Within PBE0@PBE, a neutral Te vacancy in CsRbTeBr6 (space group F-43m) (36-atom cell) (remark: doubtful) is found to have a theoretical maximum gap around the Fermi energy of 2.428 eV.
A Zn atom occupying an In lattice site (site 4 of 4) in In4AlP3As2 (space group No. 160) (25% Zn) was studied in r2SCAN, where its theoretical maximum gap around the Fermi energy equals 0.810 eV and its theoretical HOMO-LUMO gap equals 0.000 eV.
Sn3GeO8 (space group Immm) was studied in AM05, where its theoretical maximum gap around the Fermi energy equals 1.006 eV and its theoretical HOMO-LUMO gap equals 1.006 eV.
Within RPBE, a Cl atom occupying a S lattice site in orthorhombic ferrous disulfide (under +2% of biaxial strain in the (001) plane, 1 in 16) is found to have a theoretical maximum gap around the Fermi energy of 0.242 eV and a theoretical HOMO-LUMO gap of 0.087 eV.
Within PBEsol, a F atom occupying an O lattice site (next to 1 Ge and 2 Hf) in hafnium germanate (HfGeO4) (space group No. 65) (under -0.8% of biaxial strain in the (010) plane (on the ordered crystal's own axes), 25% F) is found to have a theoretical maximum gap around the Fermi energy of 2.074 eV and a theoretical HOMO-LUMO gap of 0.000 eV.
A neutral F-site vacancy in parascandolaite (potassium trifluoromagnesate) (40-atom cell) was studied in HSE06@PBE, where its theoretical maximum gap around the Fermi energy equals 6.594 eV, its theoretical HOMO-LUMO gap equals 1.808 eV, its total spin magnetic moment of the cell equals 1 μB and its largest single-site spin moment (m_max) equals 0.038 μB.
InGa2AlO6 (space group No. 8) was studied in HSE06@PBE, where its theoretical maximum gap around the Fermi energy equals 3.996 eV and its theoretical HOMO-LUMO gap equals 3.996 eV.
Sb substituting for Zn (site 2 of 2) in CdZnTe2 (space group P1) (1 in 8) was studied in PBE (remark: doubtful), where its theoretical maximum gap around the Fermi energy equals 0.623 eV.
Within r2SCAN+rVV10, ordered CsI0.5Br0.5 (space group No. 139) (under -0.8% of biaxial strain in the (001) plane) is found to have a theoretical maximum gap around the Fermi energy of 4.825 eV and a theoretical HOMO-LUMO gap of 4.825 eV.
A neutral N vacancy (next to 3 Ga and 1 In) in InGaN2 (space group R3m) (28-atom cell) was studied in r2SCAN, where its theoretical maximum gap around the Fermi energy equals 1.708 eV and its theoretical HOMO-LUMO gap equals 0.000 eV. When In0.5Ga0.5N (alloy, wurtzite, P63mc) is measured, the band gap is 1.75 eV (film, 295 K, optical absorption).
Within PBE+D3(BJ), a Pb atom occupying an Ag lattice site in chalcopyrite silver indium disulfide (space group No. 122) (1 in 8) is found to have a theoretical maximum gap around the Fermi energy of 0.765 eV and a theoretical HOMO-LUMO gap of 0.000 eV. Experiment gives undoped AgInS2 (chalcopyrite, I-42d) a band gap of 1.9 eV (direct, at unspecified low temperature, electroreflectance).
Within HSE06, Li2CdMn3O8 (space group No. 166) is found to have a theoretical maximum gap around the Fermi energy of 2.897 eV, a theoretical HOMO-LUMO gap of 2.897 eV and a largest single-site spin moment (m_max) of 2.707 μB.